CuRh in No. 221 by r2SCAN => volume 12.8 Å³/atom
PbZrMg₂O₆ in No. 146 by AM05 => volume 12.0 Å³/atom
Au₇PdCu in No. 163 by r2SCAN => volume 16.7 Å³/atom
bornhardtite (tricobalt tetraselenide) by r2SCAN => volume 16.8 Å³/atom [measured: Co3Se4 (C2/m): volume 16.29 Å³/atom (diffraction)]